According to HSE06, Cs$_{2}$MnBr$_{6}$ [Fm-3m] has a m$_{e}$* of 0.69 m₀.
At the PET-OMat-S (machine-learned potential) level, Ge$_{Si}^{0}$ (next to 2 Ge and 2 Sn) in SnGe$_{4}$Si [P1] (relative to the pure elements, supercell of 24 atoms) shows an E$_{f}$ of -0.11 eV.
According to r2SCAN, InAgCu$_{6}$Ni$_{4}$Sn$_{4}$ [C2/m] has a mass density of 9.248 g/cm³, a mean nearest-neighbour (NN) spacing of 2.565 Å, a unit-cell edge length a of 15.31 Å, a lattice constant b of 4.315 Å, a cell parameter along the c axis of 7.374 Å and a β (conventional cell) of 104.4 °.
According to LDA, NbN(110) surface [I4$_{1}$md] (d$_{slab}$ = 7.1 Å) has an ionization potential of 3.12 eV.
According to HSE06, a neutral Sc interstitial in Y6ScInN8 [P2/m] (32-atom cell, from the pure elements) (remark: doubtful: it includes the strain energy of another functional's geometry) has an E$_{f}$ of 5.36 eV.
At the HISS level, Cu$_{2}$GeTe$_{3}$ [Cm] shows a D(E) averaged from about 0.4 eV below to about 0.4 eV above E$_{F}$ of 0.071 states/eV per atom.
At the HSE06 level, Lu$_{Ta}$ (site 1 of 2) in beta-BiTaO$_{4}$ (1 out of 4) shows a theoretical widest DOS gap near the Fermi level E$_{F}$ of 2.278 eV and a theoretical HOMO-LUMO gap of 1.907 eV. As measured, undoped BiTaO4 (P-1) has a band gap of 3.06 eV (powder, UV-vis diffuse reflectance).
According to r2SCAN+SOC, Mg$_{2}$Y$_{3}$Sc(101) surface [P4/mmm] (d$_{slab}$ = 13.9 Å) has a D(E) averaged from about 0.2 eV below to about 0.2 eV above E$_{F}$ of 1.428 states/eV per atom.
According to AM05, HfFe6Ga6 [Immm] has a D(E) averaged from about 0.4 eV below to about 0.4 eV above E$_{F}$ of 0.635 states/eV per atom, a spin polarization around the Fermi energy of -27.99 % and a maximum spin magnetic moment on a single atom of 1.869 Bohr magnetons.
At the optPBE-vdW level, V$_{La}^{0}$ (13-fold site) in La$_{3}$Rh$_{2}$C$_{2}$N$_{3}$ [I4/mmm] (supercell of 50 atoms) shows a D(E) averaged from about 0.4 eV below to about 0.4 eV above E$_{F}$ of 0.277 states/eV per atom.
According to EAM (force field), PtCu$_{2}$Al(100) surface [I-4m2] (d$_{slab}$ = 5.6 Å) has an E$_{surf}$ of 1.81 J/m2.
At the PBEsol level, Pd$_{4}$Cu$_{3}$Ga$_{2}$(10-10) surface [P-3m1] (d$_{slab}$ = 10.9 Å) shows a D(E) averaged from about 0.2 eV below to about 0.2 eV above E$_{F}$ of 0.317 states/eV per atom.
According to MACE-MPA-0 (machine-learned potential), BaSrScTiO$_{6}$ [F-43m] has a Debye temperature Θ$_{D}$ from the average sound velocity of 506.6 K.
At the r2SCAN+D3(BJ) level, V$_{Se}^{0}$ (4-fold site) in InGaSe$_{3}$ [C2/m] (relative to the pure elements, supercell of 30 atoms) shows an E$_{f}$ of 2.19 eV.
According to PET-MAD-S 1.6 (machine-learned potential), YPd$_{6}$Zn$_{5}$ [Cmmm] has a G$_{Hill}$ of 37.40 GPa, a Hill-averaged Young's modulus of 101.7 GPa, a VRH Poisson's ratio of 0.359, a longitudinal wave speed c$_{L}$ in a polycrystal of 4.210 km/s, a polycrystalline transverse sound velocity of 1.972 km/s and a Debye temperature Θ$_{D}$ from the average sound velocity of 267.0 K.
According to SevenNet-0 (machine-learned potential), the (10-10) surface of TiNb2C [P63/mmc] (10.6 Å film) has an E$_{surf}$ of 2.56 J/m2.
According to HSE06, Zn$_{Ga}$ in Cu$_{2}$InGaTe$_{4}$ [I-42m] (1 out of 4) (remark: doubtful: it includes the strain energy of another functional's geometry) has a substitution energy E$_{sub}$ of 0.44 eV.
According to optPBE-vdW, Ba$_{i}^{0}$ in Ba$_{2}$Sr$_{7}$ [P-3m1] (supercell of 36 atoms) has a D(E) averaged from about 0.4 eV below to about 0.4 eV above E$_{F}$ of 1.441 states/eV per atom.
At the PBEsol level, Rh$_{4}$Zn$_{3}$Sb(100) surface [I4/mmm] (d$_{slab}$ = 6.5 Å) shows a vacuum work function of 4.78 eV.
At the PBEsol level, a neutral As vacancy (site 2 of 2) in Ga2Al2PAs3 [Pmm2] (32-atom cell) (remark: doubtful) shows a net μ$_{spin}$ per cell of 0.314 Bohr magnetons and a maximum spin magnetic moment on a single atom of 0.034 Bohr magnetons.
According to HSE06, Mg$_{Gd}^{0}$ in Mg$_{3}$Gd [Fm-3m] (Mg-rich case, periodic cell with 32 atoms) (remark: not the ground state; doubtful: it includes the strain energy of another functional's geometry) has an E$_{f}$ of 0.12 eV.
According to r2SCAN, NpSi(001) surface [Cmcm] (d$_{slab}$ = 6.8 Å) has a theoretical E$_{gap}$ of 0.00 eV.
According to HISS, Lu$_{Ca}$ in a sheet of CaFAt (1 out of 8) has a theoretical widest DOS gap near the Fermi level E$_{F}$ of 3.421 eV, a theoretical HOMO-LUMO gap of 0.658 eV, a net μ$_{spin}$ per cell of 1 Bohr magnetons and a maximum spin magnetic moment on a single atom of 0.299 Bohr magnetons.
According to r2SCAN, a neutral Pb vacancy (next to 5 Se and 1 Te) in Pb2Sn8Se5Te5 [P1] (40-atom cell) has a theoretical widest DOS gap near the Fermi level E$_{F}$ of 0.282 eV and a theoretical HOMO-LUMO gap of 0.000 eV.